Mo2TiS8 (P-3m1), at 3 GPa
functional: r²SCAN+D3(BJ)
remark: doubtful: the cell's symmetry or starting geometry may have kept it from a lower structure
a-axis lattice constant: 7.251 Å
lattice parameter c: 4.681 Å
crystallographic density Dx: 3.866 g/cc
average nearest-neighbour interatomic distance: 2.246 Å
minimum first-shell coordination distance d_min of Ti: 2.351 Å
largest Ti–ligand distance in the first coordination shell: 2.351 Å

NiMnCoFe3 (P4mm)
functional: DFT-PBEsol
a-axis lattice constant: 2.804 Å
lattice parameter c: 8.400 Å
crystallographic density Dx: 8.552 g/cc
average nearest-neighbour interatomic distance: 2.416 Å
minimum first-shell coordination distance d_min of Mn: 2.395 Å
largest Mn–ligand distance in the first coordination shell: 2.433 Å

AlNi2Ca2 (Immm)
functional: DFT (r2SCAN)
a-axis lattice constant: 4.014 Å
unit cell dimension b: 5.443 Å
lattice parameter c: 9.018 Å
crystallographic density Dx: 3.784 g/cc
average nearest-neighbour interatomic distance: 2.646 Å

Al3Ni (Pmmm), -0.8% biaxial strain in the (001) plane
functional: DFT (r2SCAN)
a-axis lattice constant: 2.761 Å
unit cell dimension b: 3.598 Å
lattice parameter c: 5.527 Å
crystallographic density Dx: 4.224 g/cc
average nearest-neighbour interatomic distance: 2.613 Å
minimum first-shell coordination distance d_min of Ni: 2.606 Å
experiment: unstrained Al3Ni (Pnma): density 3.957 g/cm³ (X-ray)

Sn2Fe5Si (Cmmm), +1.5% uniaxial strain along [010]
functional: DFT-PBEsol
remark: not the ground state
a-axis lattice constant: 5.732 Å
unit cell dimension b: 12.22 Å
lattice parameter c: 5.735 Å
crystallographic density Dx: 9.003 g/cc
average nearest-neighbour interatomic distance: 2.472 Å
minimum first-shell coordination distance d_min of Sn: 2.643 Å

Ir8Li3ZnGe4 (I4/mmm)
functional: DFT (r2SCAN)
a-axis lattice constant: 6.000 Å
lattice parameter c: 11.71 Å
crystallographic density Dx: 15.08 g/cc
average nearest-neighbour interatomic distance: 2.556 Å

thortveitite (Sc2Si2O7), at 7.5 GPa
functional: hybrid DFT (HSE06)
a-axis lattice constant: 6.434 Å
unit cell dimension b: 8.366 Å
lattice parameter c: 4.631 Å
crystallographic density Dx: 3.519 g/cc
average nearest-neighbour interatomic distance: 1.693 Å
minimum first-shell coordination distance d_min of Si: 1.600 Å
experiment: Sc2Si2O7 (C2/m): a = 6.503, b = 8.498, c = 4.682 Å (structure refinement, on the paper's own axes); Sc2Si2O7 (thortveitite, C2/m) at ambient pressure: density 3.3 g/cm³

BaH4O2Br2 (C2/m)
functional: DFT-PBEsol
remark: doubtful
a-axis lattice constant: 10.02 Å
unit cell dimension b: 9.564 Å